DFT results

Calculations on Bi₂Sb₄Te₉ (P1, no. 1) with LDA yield a calculated gap between filled and empty levels of 0.171 eV.
With PBE, we obtain for the (001) surface of FeB-type YNi (Pnma) (5.4 Å film) (remark: doubtful: it includes the strain energy of another functional's geometry) a surface energy of 1.2 J/m².
As measured, Se (P3121) has a volume of 27.26 Å³/atom (diffraction). Calculations on selenium (P3₁21, no. 152) with r²SCAN+D3(BJ)-ATM (remark: doubtful: it relaxed to a cell whose proportions differ from the given one's by over 8%) yield a volume of 27 Å³ per atom.
Calculations on K₂SbNbO₆ (Amm2, no. 38) with PBE0 yield a calculated widest gap near the Fermi level of 2.891 eV and a calculated gap between filled and empty levels of 2.891 eV.